Calculated properties

Compound  Space group  Functional  ⟨ħω_p⟩ [eV]  experiment
Lu2NiAg  P4/mmm  r2SCAN, from the Fermi surface  5.68  -
L12 GdAl3  -  r2SCAN, from the Fermi surface  4.96  -
LuIr2Si  I41/amd  r2SCAN, from the Fermi surface  2.71  -
TiRh2Be  Fm-3m  r2SCAN, from the Fermi surface  2.21  -
Mg2TiRh3  P-3m1  r2SCAN, from the Fermi surface  4.78  -
Rh5Ge2Si  Pbam  r2SCAN, from the Fermi surface  2.63  -
Y3Ni6Ge2  Im-3m  r2SCAN, from the Fermi surface  1.34  -
Ca2Pt6Ge  C2/m  r2SCAN, from the Fermi surface  3.48  -
ThCr2Si2-type SmIr2Si2  -  r2SCAN, from the Fermi surface  4.46  -
δ-dinickel silicide  -  r2SCAN, from the Fermi surface  4.38  plasma energy = 2.4 eV (optical)
Co7Al3  C2/m  r2SCAN, from the Fermi surface  5.40  -
MoIr2  Cmcm  r2SCAN, from the Fermi surface  4.70  -
PdAl3  P2_1/m  r2SCAN, from the Fermi surface  5.37  -
MnIrSi  Pnma  r2SCAN, from the Fermi surface  0.50  -
B2 LuIr  -  r2SCAN, from the Fermi surface  3.91  -
CoNi12Ge3  P4/mmm  r2SCAN, from the Fermi surface  2.24  -
LaFe3Al2  Cmmm  r2SCAN, from the Fermi surface  4.06  -
Ca5Ni17Ge8  Amm2  r2SCAN, from the Fermi surface  2.44  -
CeCuAl  P-62m  r2SCAN, from the Fermi surface  2.13  -
Lu2Ni3Si  P63/mmc  r2SCAN, from the Fermi surface  3.04  -
L21 Ir2MnGa  -  r2SCAN, from the Fermi surface  3.45  -
C15 ZrCo2  Fd-3m  r2SCAN, from the Fermi surface  3.21  -
Mn2Ni  I4/mmm  r2SCAN, from the Fermi surface  4.79  -
Mn3Al4  Immm  r2SCAN, from the Fermi surface  3.12  -
LuThIr4  F-43m  r2SCAN, from the Fermi surface  3.48  -
Rh5Ga2Ge  Pbam  r2SCAN, from the Fermi surface  2.54  -
TiCoSi  Pnma  r2SCAN, from the Fermi surface  1.64  -
fluorite-type nickel disilicide  -  r2SCAN, from the Fermi surface  5.46  plasma energy = 4.6 eV (Drude fit to optical constants)
BaIr3Ge2  P6/mmm  r2SCAN, from the Fermi surface  5.06  -
YIrSi  Pnma  r2SCAN, from the Fermi surface  2.65  -
LaAl  Cmcm  r2SCAN, from the Fermi surface  2.52  -
Co3AlSi5  Imm2  r2SCAN, from the Fermi surface  5.89  -